Simulation summary

Crystal, Space group, System, Functional, Result, observed
Li2Cd3B2S7, P1, -, DFT-r2SCAN, magnetization M 0.00 μB per atom, -
catangasite (CTGS), -, -, an optimally tuned hybrid (PBE-based), tuned SR EXX fraction 34.4 %; spatial spread of the Wannier orbital on which the hybrid functional is tuned 0.97 Å², -
ThHg3, P63/mmc, -, DFT-PBEsol, D_calc 14.45 g/cm^3; density of states at the Fermi level 0.53 per eV per atom, "ThHg3 (Ni3Sn type, P63/mmc): density 14.39 g/cm³ (calculated from X-ray lattice parameters)"
Ac2SnTe4Se3, Amm2, -, "r²SCAN+rVV10, from the optical spectrum", Drude plasma energy ħω_p 5.23 eV, -
Sc2Ni, I4/mcm, -, DFT-r2SCAN, maximum atomic magnetic moment μ_max 0.25 Bohr magnetons; μ_0M 0.21 T; magnitude of the spin polarization at the Fermi level 40 %; energy by which FM order is favored over the best competing order 13 meV per magnetic atom, -
stannite-type copper zinc germanium sulfide, -, -, DFT-r2SCAN, magnetization M 0.00 μB per atom, -
alpha-titanium nitride bromide, -, -, r²SCAN+rVV10, static k value 37.0, -
Ba2YPaO6, R-3, -, the Bethe-Salpeter equation (on r²SCAN's bands), lowest singlet exciton binding energy from the Bethe–Salpeter equation 1.410 eV; singlet–triplet exchange splitting of the lowest exciton 293.7 meV, -
RuBe3, P63/mmc, -, DFT-r2SCAN, wavenumber of the lowest optical phonon at the Γ point 141 cm⁻¹; highest Γ-point phonon frequency without LO–TO splitting 614 cm⁻¹, -
C3HSe, P-1, -, r²SCAN+D4, D_calc 2.88 g/cm^3, -
LuO(OH), P21/m, -, DFT-PBE, D_calc 8.10 g/cm^3; E_hull (compound itself excluded from the hull) 6 meV atom⁻¹; E_coh 5.76 eV per atom, -
Mg2ZnGa2, Fdd2, -, DFT-PBEsol, magnetization M 0.00 μB per atom, -
beta-zirconium diiodide, -, -, r²SCAN+rVV10, D_calc 5.94 g/cm^3; E_hull (compound itself excluded from the hull) -57 meV atom⁻¹; E_coh 4.01 eV per atom, -
SbSeI (antimony selenoiodide), Pnma, -, DFT-r2SCAN, high-frequency dielectric constant 8.93, -
K3AlBiAs, Pmc21, -, DFT-r2SCAN, D_calc 3.79 g/cm^3; E_coh 2.36 eV per atom, -
Hg3Se2Br2, P-4m2, -, r²SCAN+rVV10, volume 30.7 A^3/atom, Hg3Se2Br2 (C2/m): volume 28.79 Å³/atom (diffraction)
Lu2RuZn, P4/mmm, -, DFT-r2SCAN, clean-limit coherence length (r2SCAN) 2770 nm; London magnetic penetration depth of the defect-free crystal from r2SCAN 44 nm; λ × mean-squared phonon energy 69 meV²; α²F-weighted log-average phonon energy from r2SCAN 11.2 meV, -
Y5S7, C2/m, -, DFT-r2SCAN, volume 22.9 A^3/atom, -
RbAu5P2, I4/mmm, -, DFT-r2SCAN, calculated band-gap energy 0.79 eV, -
Sb2I3Cl3, R3, -, r²SCAN+rVV10, magnetization M 0.00 μB per atom, -
HgTaS2, P63/mmc, -, r²SCAN+rVV10, D_calc 8.64 g/cm^3; E_hull (compound itself excluded from the hull) 27 meV atom⁻¹; E_coh 4.71 eV per atom; density of states at the Fermi level 0.57 per eV per atom, -
YAuS2, R-3m, -, DFT-r2SCAN, D_calc 5.44 g/cm^3; E_hull (compound itself excluded from the hull) 48 meV atom⁻¹; E_coh 4.86 eV per atom, -
WMoTe3Se, Pm, -, optB86b-vdW, volume 24.2 A^3/atom, -
KNaCl2, P4/mmm, -, DFT-HSE06, calculated band-gap energy 6.19 eV, -
Ga3P3Se2S10, P1, -, r²SCAN+rVV10, calculated band-gap energy 2.41 eV, -
Zn2Pt3O8, C2/m, temperature: 300, "Boltzmann equation in PET-MAD, on a structure that the potential relaxed and DFT didn't", "relative weight of the Wigner coherence term in κ_lat at 300 K (BTE with an ML interatomic potential) 1 %; four-phonon scattering rate normalized to the total rate for heat-carrying phonons at 300 K (BTE with MLP force constants) 6 %; Λ_50 at 300 K (phonon BTE, MLIP) 196.6 nm", -
Li2RhAs, F-43m, -, DFT-r2SCAN, volume 13.0 A^3/atom, -
TlGe3TeI5, P21/m, -, DFT-HSE06, calculated band-gap energy 2.12 eV, -
AlSb, F-43m, -, DFT-r2SCAN, magnetization M 0.00 μB per atom, -
LiAg2Sb, Cmcm, -, DFT-r2SCAN, D_calc 6.87 g/cm^3; E_coh 2.67 eV per atom; density of states at the Fermi level 0.313 per eV per atom, -
LaAuGa, I41md, -, DFT-r2SCAN, E_hull (compound itself excluded from the hull) 23 meV atom⁻¹; density of states at the Fermi level 0.87 per eV per atom, -
CeCo6Ni6B6, R-3m, -, "the Hubbard-I limit (on PBEsol, with multiplets scaled to measurement)", valency of the f-element ion within the Hubbard-I approximation 3; Hubbard-I charge-transfer energy Δ_CT (filled bands → f shell) 4.5 eV, -